Computed values

Crystal; Space group; System; Functional; Remark; Result; experiment
ordered Sn0.5Ge0.5O; P4mm; -; DFT-LDA; -; largest normal-mode wavenumber at the simulation cell's Brillouin-zone center 556.8 cm-1; -
strontium scandate; Fd-3m; -; DFT (PBEsol); -; low-frequency dielectric constant 20.9; -
Cl6INa; R-3; -; DFT (PBEsol); -; "nearest-neighbor distance averaged over all atoms 2.545 Å; average distance from the Cl site to its first coordination shell 2.500 Å"; -
AlHf2Ni; Pmm2; -; optB86b-vdW; -; volume 17.3 Å3/atom; -
fluorite-type strontium dichloride; Fm-3m; -; GW (G₀W₀@r2SCAN); -; calculated minimum vertical band gap 8.255 eV; band gap = 7.5 eV (Cl K and L2)
Hg5Zn2Se7; I-4m2; -; PET-OMat-S (machine-learned potential); -; ΔE_f -0.33 eV per atom; -
Ba2PbSSe3Sn; Pm; -; optB88-vdW; -; "shear modulus (VRH average) 21.96 GPa; Young's modulus E in the Hill approximation 55.46 GPa; ν_H 0.263; polycrystalline longitudinal sound velocity 3.533 km/s; polycrystalline transverse sound velocity 2.003 km/s"; -
Al2SiS; I-42d; -; AM05; doubtful: it includes the strain energy of another functional's geometry; ΔE_f -0.26 eV per atom; -
BaSeO3; P21/m; -; PET-OMAD-S (machine-learned potential); without LO-TO splitting; top zone-centre optical mode 777 cm-1; -
BaLi2Te2; I4/mmm; -; PET-OMat-S+D3(BJ) (machine-learned potential); -; volume 27.3 Å3/atom; -
BC8 elemental silicon; -; uniaxial strain ε = +1.2% along [111]; vdW-DF3-opt1; -; "strain energy 1.276 meV atom⁻¹; uniaxial stress (+ tensile, − compressive) 1.836 GPa"; -
RbSbZn; P63/mmc; -; DFT-LDA; -; calculated band gap 0.35 eV; -
VCo2Zn; Fm-3m; -; TM; -; "density of electronic states g(E) within roughly 0.2 eV on either side of the Fermi level 0.611 states/eV per atom; average Fermi velocity 1.961 10⁵ m/s; near-E_F spin polarization 88.67 %; largest atomic spin magnetic moment 0.624 Bohr magnetons"; -
AlBGa2P4; Amm2; uniaxial strain ε = -3% along [010]; DD-RSH-CAM; -; calculated minimum vertical band gap 1.627 eV; -
Al2F9Sc; P-3m1; -; DFT (PBEsol); -; low-frequency dielectric constant 5.8; -
As2Au3KNa2; R-3m; -; DFT (PBEsol); -; "shear modulus (VRH average) 14.66 GPa; Young's modulus E in the Hill approximation 38.41 GPa; second-order elastic constant C11 51.45 GPa; second-order elastic constant C12 24.68 GPa; second-order elastic constant C13 22.61 GPa; second-order elastic constant C33 61.32 GPa"; -
B4GaP4Sb; Imm2; -; PET-OMAD-S (machine-learned potential); -; bulk elastic modulus 129 GPa; -
V3Cu4; P6/mmm; -; r2SCAN meta-GGA; -; volume 12.6 Å3/atom; -
AuC2Ti4Zn; P-6m2; -; SevenNet-0 (machine-learned potential); -; "second-order elastic constant C44 49.31 GPa; ν_H 0.293; polycrystalline longitudinal sound velocity 5.178 km/s; polycrystalline transverse sound velocity 2.801 km/s; θ_D^el 384.5 K"; -
C3GeSi4; Pmm2; +1% equibiaxial strain in (001); DFT (PBEsol); without LO-TO splitting; top zone-centre optical mode 788 cm-1; -
NaLi2Se9; Imm2; -; HSE06 hybrid DFT; -; volume 24.4 Å3/atom; -
AgAu2BaGa; I-4m2; -; PET-OMat-S (machine-learned potential); -; "shear modulus (VRH average) 11.31 GPa; Young's modulus E in the Hill approximation 31.82 GPa; second-order elastic constant C11 69.83 GPa; second-order elastic constant C12 43.93 GPa; second-order elastic constant C13 54.02 GPa; second-order elastic constant C33 73.34 GPa"; -
Ta2Si; I4/mcm; -; r2SCAN+rVV10; -; volume 16.0 Å3/atom; -
C4HfSi3; R3m; -; r2SCAN meta-GGA; -; hole effective mass (harmonic mean over directions) 0.651 mₑ; -
CNNaO; R3m; -; r2SCAN meta-GGA; -; calculated minimum vertical band gap 5.182 eV; -
Ta2NbAsP2; Cc; -; TPSSh; doubtful: it includes the strain energy of another functional's geometry; Nb3AsP2–Ta3AsP2 mixing energy (Fdd2 endmembers as reference) -1.461 meV atom⁻¹; -
AlLuO6Y2; R-3; +1% equibiaxial strain in (10-10); r2SCAN meta-GGA; -; "strain energy 2.166 meV atom⁻¹; mean in-plane stress σ_∥ (positive = tensile) 2.833 GPa"; -
AsGaIn5P5; P3m1; +1% equibiaxial strain in (11-20); PET-OMat-S (machine-learned potential); -; volume 26.4 Å3/atom; -
MgMoZr2; P4/mmm; -; r2SCAN meta-GGA; -; "crystal density 6.092 g/cm³; nearest-neighbor distance averaged over all atoms 2.934 Å; lattice parameter a 3.440 Å; cell parameter along the c axis 6.972 Å; mean distance d_avg of the 14 nearest atoms from the Mg site 3.267 Å"; -
As2BaCdSr; Cmc21; -; DFT (PBEsol); -; "hole effective mass (harmonic mean over directions) 0.234 mₑ; shear modulus (VRH average) 25.36 GPa; Young's modulus E in the Hill approximation 63.24 GPa; ν_H 0.247; polycrystalline longitudinal sound velocity 3.704 km/s"; -
ordered In0.2Ga0.8Sb0.4P0.6; Cm; -; PET-MAD-S 1.6+D3(BJ) (machine-learned potential); -; "shear modulus (VRH average) 37.72 GPa; Young's modulus E in the Hill approximation 94.62 GPa; largest normal-mode wavenumber at the simulation cell's Brillouin-zone center 362.7 cm-1; InGa4Sb5–InGa4P5 mixing energy (Imm2 endmembers as reference) 48.21 meV atom⁻¹; ν_H 0.254; Vickers hardness predicted by an empirical model 5.696 GPa"; -
rutile TiO2; P42/mnm; -; HSE06 hybrid DFT; -; calculated band gap 3.44 eV; band gap = 3.05 eV (rutile)